[r2SCAN] HfCu2 (P6/mmm), +2.25% biaxial strain in the (0001) plane, other dimensions held (remark: without LO-TO splitting): top optical phonon = 215 cm⁻¹
[HISS] Na2Al2OSe3 (C2, monoclinic): transverse speed of sound in a polycrystal = 2.264 km/s, elastic Debye temperature = 268.9 K
[HSE06] Sc9Hf2Zr (Immm, orthorhombic), uniaxial strain ε = -0.75% along [010]: density of states within about 0.4 eV of the Fermi level = 1.240 states/eV per atom, energy relative to the unstrained cell = 0.168 meV/atom, uniaxial stress, positive in tension = -0.307 GPa
[r2SCAN] Ga2SeSTe (Cc, monoclinic) (remark: doubtful): hole mass (harmonic mean over directions) = 0.552 m_e
[r2SCAN] LaRhBN (P4/nmm, tetragonal): energy of formation = -1.25 eV per atom
[PBEsol] baddeleyite-type TaNO, (001) biaxial strain, ε = +1%: volume = 10.7 Å³ per atom [observed: unstrained TaNO (P21/c): volume = 10.76 Å³/atom (diffraction)]
[HSE06+BSE] Ba6ZrS8 (Fm-3m, cubic): binding energy of the lowest direct exciton = 0.543 eV, energy of the lowest bright exciton = 2.703 eV, refractive index at 589 nm with excitons = 2.418
[PBEsol] ordered Y3ZnAl0.5In1.5 (I4mm, tetragonal): energy of formation = -0.48 eV per atom
[r2SCAN] TiRhCu (C2/c, monoclinic), (010) biaxial strain, ε = +1.5%: lowest optical phonon at the zone centre (negative if imaginary) = 53.80 cm⁻¹
[HSE06] ordered Hf0.75Zr0.25 (Pmm2, orthorhombic), fixed Sc3Zr cell: computed band gap = 0.00 eV
[MACE-MPA-0 (machine-learned potential)] Ti6In2O (P4/mmm): energy of formation = -0.74 eV per atom
[r2SCAN] PbZn3TeSe2S (Pm, monoclinic): volume = 26.1 Å³ per atom
[HSE06] ordered Cd0.25Zn0.75S0.75Te0.25 (P3m1, trigonal): computed band gap = 1.13 eV
[HISS] Ba2AgCu (R3m), -1% biaxial strain in the (11-20) plane: density of states within about 0.2 eV of the Fermi level = 0.602 states/eV per atom, mean Fermi velocity = 4.403 10⁵ m/s, energy relative to the unstrained cell = 0.743 meV/atom, mean in-plane stress, positive in tension = -0.293 GPa
[HSE06+BSE] β-silicon nitride (P63/m, hexagonal), shear strain of +2.25% between the [0001] and [11-20] directions: refractive index at 589 nm with excitons = 2.145 [observed: Si3N4 (β, P63/m): refractive index = 2.05 (at 589 nm, least principal value, depends strongly on additives or impurities)]
[HSE06] SrTiPt (P4/nmm, tetragonal): lowest optical phonon at the zone centre (negative if imaginary) = 79.35 cm⁻¹